Calculated properties

DFT-HSE06 run on MgZnAsCl [P3m1, trigonal], at a pressure of 1.5 GPa finished: calculated smallest direct gap = 0.561 eV
DFT-PBEsol run on c-BN finished: mean electronic dielectric constant ε∞ = 4.622, long-wavelength index of refraction (isotropic average) = 2.150, birefringence Δn (ne − no) = 0.000 [experiment: electronic permittivity = 4.5 (cubic, 300 K), refractive index = 2.12 (cubic); BN (hexagonal layered (hBN), P63/mmc): size of the birefringence = 0.9 (single crystal, at 250 nm, optically negative, imaging spectroscopic ellipsometry)]
PET-OMat-S (machine-learned potential) run on spinel MnGa2O4 finished: shear modulus (VRH average) = 48.32 GPa, E_Hill = 131.4 GPa, Poisson's ratio (Hill) = 0.360, longitudinal sound velocity vl (polycrystalline) = 6.388 km/s, transverse wave speed cT in a polycrystalline solid = 2.987 km/s, Debye temperature derived from elastic moduli = 445.9 K
EAM (force field) run on CoPdNi2 [I4/mmm, tetragonal] (remark: without LO-TO splitting) finished: highest-frequency Γ mode without LO–TO splitting = 279 cm^-1
MACE-MPA-0 (machine-learned potential) run on AlCu [P-6m2], +2% uniaxial strain along [1-100], other dimensions held finished: strain energy per atom = 2.726 meV per atom, uniaxial stress (tension positive) = 3.142 GPa
PET-OMat-S (machine-learned potential) run on wurtzite InN finished: lowest Γ-point phonon frequency excluding acoustic modes (imaginary reported as negative) = 87.54 cm^-1
DFT-PBE run on InGa2AlAs4 [Cm, monoclinic], uniaxial [001] strain of +1.5%, laterally clamped finished: direction-averaged hole mass mh (harmonic mean) = 0.089 m0
DFT-PBEsol run on NiCuSn8 [C222, orthorhombic] finished: calculated bandgap = 0.00 eV